Computed values

Sb3Ga3P2As4 [Cm]
functional: PET-OMat-S (machine-learned potential)
modulus of rigidity (Hill average): 27.74 GPa
Young's modulus (Voigt–Reuss–Hill average): 69.54 GPa
Poisson's ratio (Hill): 0.253
polycrystalline P-wave velocity: 4.028 km s⁻¹
polycrystalline transverse sound velocity: 2.316 km s⁻¹
elastic Debye temperature θD: 261.7 K

Cd2ZnS3 [#156]
functional: DFT (PBE)
modulus of rigidity (Hill average): 20.28 GPa
Young's modulus (Voigt–Reuss–Hill average): 54.42 GPa
c11: 86.66 GPa
c12: 41.35 GPa
c13: 38.64 GPa

diamond cubic silicon [#227]
functional: DFT (PBEsol)
modulus of rigidity (Hill average): 61.59 GPa
Young's modulus (Voigt–Reuss–Hill average): 151.6 GPa
c11: 156.4 GPa
c12: 62.40 GPa
c44: 73.79 GPa
experiment: shear modulus 64.1 GPa, Young's modulus 160 GPa (diamond), C11 166 GPa (single crystal, 300 K), C12 63.94 GPa (single crystal, 300 K), C44 79.62 GPa (diamond, 298 K, p-type, 410 ohm cm, ultrasound)

CsCl-type MnHg [Pm-3m]
functional: PET-OMat-S (machine-learned potential)
modulus of rigidity (Hill average): 19.84 GPa
Young's modulus (Voigt–Reuss–Hill average): 55.01 GPa
Poisson's ratio (Hill): 0.386

Zn7S3Se2Te2 [#44]
functional: Stillinger-Weber (force field)
modulus of rigidity (Hill average): 34.06 GPa
Young's modulus (Voigt–Reuss–Hill average): 90.00 GPa

KBiHf2O6 [Amm2]
functional: MACE-MPA-0 (machine-learned potential)
modulus of rigidity (Hill average): 70.31 GPa
Young's modulus (Voigt–Reuss–Hill average): 179.7 GPa
Poisson's ratio (Hill): 0.278
polycrystalline P-wave velocity: 5.335 km s⁻¹
polycrystalline transverse sound velocity: 2.961 km s⁻¹
elastic Debye temperature θD: 402.5 K

Ge11Si [Cm]
functional: GFN1-xTB (tight binding)
modulus of rigidity (Hill average): 33.06 GPa
Young's modulus (Voigt–Reuss–Hill average): 85.35 GPa

ScGa2AlO6 [#146], on the lattice of ScIn2AlO6
functional: DFT (PBE)
modulus of rigidity (Hill average): 49.04 GPa
Young's modulus (Voigt–Reuss–Hill average): 128.8 GPa
c11: 217.7 GPa
c12: 99.99 GPa
c13: 58.77 GPa

GaB3P4 [Cm]
functional: PET-MAD-S 1.6 (machine-learned potential)
modulus of rigidity (Hill average): 111.5 GPa
Young's modulus (Voigt–Reuss–Hill average): 263.8 GPa
Poisson's ratio (Hill): 0.183
empirically predicted hardness HV: 16.83 GPa
polycrystalline P-wave velocity: 9.100 km s⁻¹
polycrystalline transverse sound velocity: 5.668 km s⁻¹

Ag3Cu3Al2 [#6]
functional: PET-OMat-S (machine-learned potential)
modulus of rigidity (Hill average): 31.08 GPa
Young's modulus (Voigt–Reuss–Hill average): 85.14 GPa

CsOs2S6 [#227]
functional: PET-OMat-S (machine-learned potential)
modulus of rigidity (Hill average): 31.95 GPa
Young's modulus (Voigt–Reuss–Hill average): 82.00 GPa
c11: 102.4 GPa
c12: 43.43 GPa
c44: 33.69 GPa
Poisson's ratio (Hill): 0.283

NaScZn4As4 [#10]
functional: r2SCAN meta-GGA
modulus of rigidity (Hill average): 41.26 GPa
Young's modulus (Voigt–Reuss–Hill average): 102.7 GPa
Poisson's ratio (Hill): 0.245
polycrystalline P-wave velocity: 4.773 km s⁻¹
polycrystalline transverse sound velocity: 2.775 km s⁻¹